1. h-lutetium manganite (space group P6₃cm): r2SCAN+U atomic volume 12.0 Å³ per atom; vs expt.: volume = 11.98 Å³/atom (diffraction)